Compound & Space group & experiment & Method & Result \\
\hline
Ag8Ga2Sb & C2/m & - & DFT (r2SCAN) & shear modulus (Hill average) 22.88 GPa; Young's modulus (Hill average) 63.34 GPa; highest zone-centre vibration of the computed cell 145.4 cm⁻¹; Poisson's ratio (Hill average) 0.384; longitudinal speed of sound in a polycrystal 3.574 km/s; transverse speed of sound in a polycrystal 1.551 km/s \\
Sc3Ru2NiSn3 & P-62m & - & PET-OMat-S (machine-learned potential) & shear modulus (Hill average) 45.20 GPa; Young's modulus (Hill average) 119.9 GPa; elastic constant C11 175.9 GPa; elastic constant C12 99.21 GPa; elastic constant C13 90.42 GPa; elastic constant C33 135.9 GPa \\
Li3Hg2In3Se8 & P-4 & - & SevenNet-0 (machine-learned potential) & shear modulus (Hill average) 12.06 GPa; Young's modulus (Hill average) 32.01 GPa; elastic constant C11 39.76 GPa; elastic constant C12 24.11 GPa; elastic constant C13 26.59 GPa; elastic constant C33 45.11 GPa \\
Cs2Bi2O5 & P1 & - & MACE-MPA-0 (machine-learned potential) & shear modulus (Hill average) 8.96 GPa; Young's modulus (Hill average) 23.04 GPa; Poisson's ratio (Hill average) 0.286 \\
Ba2Al & C2/m & - & PET-MAD-S 1.6 (machine-learned potential) & shear modulus (Hill average) 9.73 GPa; Young's modulus (Hill average) 24.10 GPa; Poisson's ratio (Hill average) 0.238; longitudinal speed of sound in a polycrystal 2.865 km/s; transverse speed of sound in a polycrystal 1.681 km/s; elastic Debye temperature 152.2 K \\
Mn2Fe5Co & I4mm & - & PET-OMat-S (machine-learned potential) & shear modulus (Hill average) 86.32 GPa; Young's modulus (Hill average) 219.3 GPa; elastic constant C11 293.7 GPa; elastic constant C12 62.95 GPa; elastic constant C13 121.2 GPa; elastic constant C33 234.3 GPa \\
Ni2Zn2Ge & P-3m1 & - & MACE-MPA-0 (machine-learned potential) & shear modulus (Hill average) 51.18 GPa; Young's modulus (Hill average) 134.4 GPa; elastic constant C11 190.5 GPa; elastic constant C12 101.2 GPa; elastic constant C13 71.21 GPa; elastic constant C33 211.2 GPa \\
BiSb3Te6 & P21/m & BiSb3Te6 (alloy, R-3m): Young's modulus = 52 GPa (ultrasonic pulse-echo); Bi0.5Sb1.5Te3 (alloy, R-3m): shear modulus = 21.1 GPa (initial sample before powdering, 4 mass% excess Te, ultrasonic), Poisson's ratio = 0.28 (polycrystal, hot pressed) & DFT (PBEsol) & shear modulus (Hill average) 7.23 GPa; Young's modulus (Hill average) 19.93 GPa; Poisson's ratio (Hill average) 0.379; longitudinal speed of sound in a polycrystal 2.350 km/s; transverse speed of sound in a polycrystal 1.039 km/s \\